Computed values

| compound | symmetry | case | functional | result | expt. |
|---|---|---|---|---|---|
| KPrSe2 | No. 166 | - | r2SCAN+rVV10 | average volume per atom 31 Å³ per atom | - |
| OsTa2(110) surface | No. 139 | - | r2SCAN | electron work function 4.6 eV | - |
| Cl9Cu2H4Li2Mg2P | No. 1 | - | r2SCAN | ρ 2.41 g/cm3; decomposition energy ΔEd (compound minus competing phases) 34 meV per atom; atomisation energy per atom 3.18 eV atom⁻¹ | - |
| Al4Sb2SeTe2 | No. 9 | - | HSE06 | calculated minimum direct band gap 2.26 eV; calculated fundamental gap including spin–orbit effects 1.86 eV | - |
| N18Ta3W8 | No. 38 | - | PBEsol | average volume per atom 11 Å³ per atom | - |
| Ti7Al13 | P4/mmm | (115) surface | r2SCAN | electron work function 4.4 eV | - |
| Al3C5NaSb2Zr4 | No. 187 | - | r2SCAN | calculated band gap 0.0 eV | - |
| beta-pentalithium aluminate(201) surface | - | - | r2SCAN | surface energy σ 1.1 J m⁻² | - |
| Ti2IrBe | Fm-3m | (111) surface | r2SCAN | electron work function 3.7 eV | - |
| LiMgSbO4 | I-42d | - | r2SCAN | ρ 4.63 g/cm3; decomposition energy ΔEd (compound minus competing phases) 25 meV per atom; atomisation energy per atom 4.62 eV atom⁻¹ | - |
| w-BN | P63mc | - | HSEsol | calculated minimum direct band gap 10.00 eV; ρ 3.57 g/cm3; decomposition energy ΔEd (compound minus competing phases) -1261 meV per atom | density = 3.48 g/cm³ (wurtzite, 300 K); BN (hexagonal (layered), P63/mmc): smallest direct gap = 6.42 eV (film, 300 K, photocurrent excitation spectroscopy) |
| H2O2Zn2 | No. 36 | - | r2SCAN | shear modulus of elasticity 14 GPa; Young's modulus 39 GPa | - |